Computed values

ZrCuIn (space group P63mc)
functional: rev-vdW-DF2
remark: doubtful: it includes the strain energy of another functional's geometry
formation energy per atom: -0.25 eV/atom

trigonal ZrSn2S5Se (space group P3m1), -1.6% biaxial strain parallel to (0001)
functional: PET-OMat-S+D3(BJ) (machine-learned potential)
remark: without LO-TO splitting
highest phonon wavenumber at q = 0 (without LO–TO splitting): 361 cm⁻¹

triclinic Ta8ZrNb (space group P-1)
functional: DFT (PBEsol)
DOS within ~0.4 eV of E_F: 1.400 states/eV per atom
shear modulus (VRH average): 50.76 GPa
Young's modulus E in the Hill approximation: 139.6 GPa
maximum zone-centre phonon frequency ω_max of the modelled cell: 174.4 cm⁻¹
Ta4Nb–Ta4Zr mixing energy (I4/m endmembers as reference): 12.23 meV per atom
Poisson's ratio (Voigt–Reuss–Hill average): 0.375

Ba3HfTiSnO9 (space group P3m1)
functional: PBE0+SOC
computed lowest direct band-gap energy E_dir: 5.430 eV

tetragonal MoRh3Al2 (space group P4/mmm)
functional: DFT (r2SCAN)
formation energy per atom: -0.81 eV/atom

trigonal HfSi2C3 (space group P3m1)
functional: hybrid DFT (HSE06)
computed band gap: 1.62 eV

monoclinic Ta3NbAs4S4 (space group Pm)
functional: hybrid DFT (HSE06)
DOS within ~0.4 eV of E_F: 0.445 states/eV per atom

monoclinic Na2In2OSe3 (space group C2)
functional: r2SCAN+D4
average electron effective mass: 0.24 m_e

orthorhombic Ga3AlN2P2 (space group Cmm2)
functional: hybrid DFT (HSE06)
computed band gap: 0.43 eV

orthorhombic NbRh2 (space group Cmcm)
functional: DFT-LDA
DOS within ~0.2 eV of E_F: 0.918 states/eV per atom

cubic TiNbMoCu (space group F-43m), +0.5% biaxial strain parallel to (001)
functional: HSEsol
DOS within ~0.2 eV of E_F: 0.743 states/eV per atom
average v_F: 4.196 10⁵ m/s
ΔE vs. the undeformed cell: 0.414 meV per atom
average of the two in-plane principal stresses (tension taken as positive): 0.958 GPa

trigonal Cd4Hg4S7Se (space group P3m1)
functional: DFT (r2SCAN)
hole eff. mass (directional harmonic avg.): 0.179 m_e

monoclinic Pb3Se2Te (space group C2/c)
functional: DFT-LDA
formation energy per atom: -0.51 eV/atom

rhombohedral SrZnO2 (space group R-3m), at 3 gigapascals
functional: WC
computed lowest direct band-gap energy E_dir: 3.057 eV
measured: SrZnO2 (Pnma): band gap = 3.95 eV (nanostructure, optical absorption edge)

HfPt2Au (space group P4/mmm)
functional: DFT (r2SCAN)
remark: without LO-TO splitting
highest phonon wavenumber at q = 0 (without LO–TO splitting): 147 cm⁻¹

orthorhombic V3Ag (space group Cmmm)
functional: DFT (PBEsol)
Poisson's ratio (Voigt–Reuss–Hill average): 0.371
aggregate compressional wave velocity V_P: 5.558 km/s
v_t (polycrystal): 2.517 km/s
Debye temperature (elastic): 351.4 K